formula  space group  case  functional  result  observed
Ba3ZrPb2O9  P-3m1  -  DFT (PBEsol)  mass per unit volume 7.704 g/cc; nearest-neighbor distance averaged over all atoms 2.276 Å; a-axis lattice constant 5.997 Å; c lattice constant 7.347 Å; avg. NN distance at the Pb site (6 neighbors) 2.146 Å  -
W$_{2}$TeO$_{9}$  No. 123  -  DFT (r2SCAN)  mass per unit volume 6.504 g/cc; nearest-neighbor distance averaged over all atoms 1.892 Å; a-axis lattice constant 3.791 Å; c lattice constant 11.36 Å; avg. NN distance at the Te site (6 neighbors) 1.890 Å  -
RbNaAu6S4  Cm  -  DFT (PBE)  mass per unit volume 7.154 g/cc; nearest-neighbor distance averaged over all atoms 2.466 Å; a-axis lattice constant 18.83 Å; unit-cell parameter b 4.449 Å; c lattice constant 8.533 Å; cell angle beta (conventional cell) 112.9 deg  -
FeSc$_{2}$LaO$_{6}$  No. 146  -  DFT (PBEsol)  mass per unit volume 5.180 g/cc; nearest-neighbor distance averaged over all atoms 2.060 Å; a-axis lattice constant 5.447 Å; c lattice constant 14.25 Å; avg. NN distance at the Sc site (6 neighbors) 2.101 Å  -
PbC3O8  Immm  -  DFT (PBEsol)  mass per unit volume 4.666 g/cc; nearest-neighbor distance averaged over all atoms 1.505 Å; a-axis lattice constant 5.867 Å; unit-cell parameter b 6.093 Å; c lattice constant 7.391 Å; mean first-shell distance at the C site 1.716 Å  -
ScGaO3  R-3  R-3 order with 38% unlike pairs  DFT (PBEsol)  mass per unit volume 5.070 g/cc; nearest-neighbor distance averaged over all atoms 1.968 Å; a-axis lattice constant 5.161 Å; c lattice constant 27.72 Å  -
ZnMgF$_{4}$  No. 141  -  DFT (PBE)  mass per unit volume 4.306 g/cc; nearest-neighbor distance averaged over all atoms 2.172 Å; a-axis lattice constant 5.037 Å; c lattice constant 10.07 Å; avg. NN distance at the Mg site (8 neighbors) 2.168 Å  -
Heusler SnCo$_{2}$Ti  No. 225  uniaxially strained by +1% along [110]  DFT (PBEsol)  mass per unit volume 8.694 g/cc; nearest-neighbor distance averaged over all atoms 2.592 Å; d$_{min}$(Sn–first shell) 2.597 Å; longest Sn bond length in the first coordination shell 2.610 Å; average lateral strain -0.286 %  unstrained SnCo2Ti (AlCu2Mn type, Fm-3m): density = 8.49 g/cm³ (X-ray density)
Hf$_{2}$BiKO$_{6}$  No. 25  -  DFT (PBE)  mass per unit volume 8.098 g/cc; nearest-neighbor distance averaged over all atoms 2.155 Å; a-axis lattice constant 4.119 Å; unit-cell parameter b 8.343 Å; c lattice constant 4.183 Å; avg. NN distance at the Bi site (4 neighbors) 2.337 Å  -
Ga$_{4}$PAs$_{3}$  No. 115  -  DFT (PBEsol)  mass per unit volume 5.045 g/cc; nearest-neighbor distance averaged over all atoms 2.419 Å; a-axis lattice constant 3.964 Å; c lattice constant 11.20 Å; avg. NN distance at the Ga site (4 neighbors) 2.427 Å  -
Co  I4/mmm  -  DFT (LDA)  mass per unit volume 9.592 g/cc; nearest-neighbor distance averaged over all atoms 2.371 Å; a-axis lattice constant 2.821 Å; c lattice constant 2.564 Å; avg. NN distance at the Co site (10 neighbors) 2.410 Å  Co (bct (tetragonally distorted bcc), I4/mmm): a = 2.87, c = 2.792 Å (pseudomorphic strained film on Fe(001), up to 15 A thick, quantitative LEED); Co (α): density = 8.9 g/cm³ (293 K)
cadmium telluride  No. 194  -  DFT (PBE)  mass per unit volume 6.853 g/cc; nearest-neighbor distance averaged over all atoms 3.075 Å; a-axis lattice constant 4.337 Å; c lattice constant 7.139 Å; minimum nearest-neighbour distance for Cd 3.075 Å  CdTe (F-43m): density = 5.84 g/cm³
La2Sc2N3F3  Pm  -  DFT (r2SCAN)  mass per unit volume 5.097 g/cc; nearest-neighbor distance averaged over all atoms 2.211 Å; a-axis lattice constant 5.900 Å; unit-cell parameter b 3.647 Å; c lattice constant 7.083 Å; cell angle beta (conventional cell) 93.77 deg  -
half-Heusler SnAuMg  No. 216  -  DFT (r2SCAN)  mass per unit volume 8.471 g/cc; nearest-neighbor distance averaged over all atoms 2.787 Å; a-axis lattice constant 6.436 Å; avg. NN distance at the Mg site (4 neighbors) 2.787 Å  a = 6.41 Å (diffraction)
LFP  No. 82  -  DFT (PBE)  mass per unit volume 3.021 g/cc; nearest-neighbor distance averaged over all atoms 1.688 Å; a-axis lattice constant 4.361 Å; c lattice constant 9.120 Å; minimum nearest-neighbour distance for Fe 1.998 Å  LiFePO4 (triphylite, Pnma): density = 3.6 g/cm³
BiFeSrBaSe$_{6}$  No. 216  -  DFT (PBE)  mass per unit volume 5.585 g/cc; nearest-neighbor distance averaged over all atoms 2.728 Å; a-axis lattice constant 10.46 Å; avg. NN distance at the Fe site (6 neighbors) 2.440 Å  -